Computed values

## boron subarsenide (B6As)
PBEsol results
unit-cell edge length a: 6.131 Å
lattice constant c: 11.85 Å
theoretical density: 3.610 g/cc
average nearest-neighbor distance: 1.782 Å
observed: a = 6.142, c = 11.892 Å (rhombohedral, hexagonal axes), density 3.583 g/cm³ (boron carbide type, rhombohedral, 300 K, X-ray)

## trigonal Y9Al3SO2 (P-3m1, #164)
PBEsol results
atomic volume: 22.2 Å^3/atom

## rhombohedral Sn3PtS7Te (R3m, #160)
PBEsol results
atomic volume: 23.9 Å^3/atom

## cubic BaPtGe (P2_13, #198)
PET-MAD-S 1.6 (machine-learned potential) results
atomic volume: 26.3 Å^3/atom
observed: volume 25.59 Å³/atom (diffraction)